DFT results

| compound | space group | system | experiment | theory | calculated lowest direct band-gap energy E_dir [eV] |
|---|---|---|---|---|---|
| HfPtSi | #216 | - | - | HSE06 | 2.832 |
| CdSiF6 | R-3 | +2% biaxial strain in the (10-10) plane | - | r2SCAN | 6.117 |
| ordered Ga0.75Al0.25N | #121 | - | Ga0.75Al0.25N (alloy, P63mc): band gap 3.95 eV (film, 106 nm, 300 K, spectroscopic ellipsometry) | HSE06 | 3.625 |
| AuCl | #141 | - | - | PBEsol | 1.445 |